First-principles data

GaNO₄ (P3₁21, trigonal) was studied in LDA, where its electron effective mass equals 0.53 m_e. Within PBEsol, ordered GeS₀.₂₅Se₁.₇₅ (P3m1, trigonal) (remark: doubtful: it includes the strain energy of another functional's geometry) is found to have a formation energy of -0.17 eV/atom. Within PBE+U, Eu₄Fe₃B₆ (R3̄m, rhombohedral) is found to have a formation energy of -0.08 eV/atom. Hg₂Sn (Fm3̄m, cubic) was studied in r2SCAN+rVV10, where its lowest optical phonon at the zone centre (negative if imaginary) equals 61.85 cm⁻¹. Within PBEsol, Ni₄AlAs₃ (P6̄m2, hexagonal) (uniaxial [0001] strain of -1.5%, laterally clamped) is found to have a density of states within about 0.2 eV of the Fermi level of 0.530 states/eV per atom, an energy relative to the unstrained cell of 2.423 meV/atom and a uniaxial stress, positive in tension of -3.805 GPa. Within PBE, YScAlN₃ (Imm2, orthorhombic) (remark: doubtful: it includes the strain energy of another functional's geometry) is found to have a formation energy of -1.46 eV/atom. Within AM05, B1 LiH ((001)-plane biaxial strain: -2%) is found to have an energy relative to the unstrained cell of 2.099 meV/atom and a mean in-plane stress, positive in tension of -2.178 GPa. Within PBE, L12 Fe₃Pt (Pm3̄m, cubic) (remark: without LO-TO splitting) is found to have a highest zone-center phonon of 270 cm-1. Within PBE, thortveitite-type Mg₂As₂O₇ ((010)-plane biaxial strain: -1.5%) (remark: without LO-TO splitting) is found to have a highest zone-center phonon of 951 cm-1. Experimentally, unstrained Mg2As2O7 (C2/m) has a highest zone-centre phonon of 1006 cm⁻¹ (powder, highest infrared absorption maximum). Zn₂Cd₄SeTe₅ (Pmm2, orthorhombic) was studied in LDA, where its hole mass (harmonic mean over directions) equals 0.128 m_e. Rh5B4 (P63/mmc) (at 4 GPa) was studied in LAK, where its calculated band gap equals 0.00 eV. ZrSn₃S₈ (C2/m, monoclinic) (uniaxial [010] strain of +1%) was studied in MACE-MPA-0+D3(BJ) (machine-learned potential), where its volume equals 22.3 Å³/atom. Within HSE06, an ultrathin sheet of AsSbS₃ is found to have a calculated band gap of 1.29 eV. ordered SnS₀.₄Se₀.₆ (R3̄m, rhombohedral) was studied in PET-OMat-S (machine-learned potential), where its formation energy equals -0.43 eV/atom. Within PW91, ordered Hf₀.₂₅Zr₀.₇₅N (P3̄m1, trigonal) (ordered P3̄m1 structure with 25% unlike-atom pairs) (remark: doubtful: it includes the strain energy of another functional's geometry) is found to have a formation energy of -1.76 eV/atom. Within HSE06@PBE, a sheet of SnSe2 is found to have an ionization potential of 6.50 eV.